Crystal  Space group  Case  Theory  Remark  Result  experiment
Rb2LaReN4  I-4  -  DFT-PBEsol  doubtful  m_h* (harmonic average over directions) 2.537 m_0  -
GeTiO3  P4mm  pressure: 16 GPa  OFR2  -  volume per atom 10.8 Å^3/atom  -
CO2  P42/mnm  at 8 GPa  r2SCAN+D3(BJ)  -  volume per atom 10.2 Å^3/atom  CO2 (Pa-3) at ambient pressure: volume 14.82 Å³/atom (150 K, diffraction)
Sc2MnAgC  P4/mmm  -  MVS  -  R at 589 nm 39.23 %; refractive index at 589 nm 2.513; imaginary part of the refractive index at 589 nm 2.050; refractive index at 193 nm 1.587; imaginary part of the refractive index at 193 nm 1.789  -
Ag4Al5  P-1  -  MACE-MPA-0 (machine-learned potential)  -  ΔH_f -0.04 eV/atom  -
Ta5C4N  R-3m  -  DFT (r2SCAN)  -  near-Fermi-level density of states (DOS, window half-width ≈ 0.2 eV) 0.294 states/eV per atom; shear modulus (VRH average) 207.2 GPa; VRH Young's modulus 515.1 GPa; elastic stiffness coefficient c11 614.9 GPa; elastic stiffness coefficient c12 172.7 GPa; elastic stiffness coefficient c13 219.8 GPa  -
chalcopyrite ZnSnP2  I-42d  +3% biaxial strain in the (110) plane, other dimensions held  PET-OMAD-S (machine-learned potential)  -  total energy per atom referenced to zero strain 19.78 meV/atom; ⟨σ_∥⟩ (tension positive) 4.448 GPa  -
LiHfRhPb  F-43m  -  optB88-vdW  -  K_0 114 GPa  -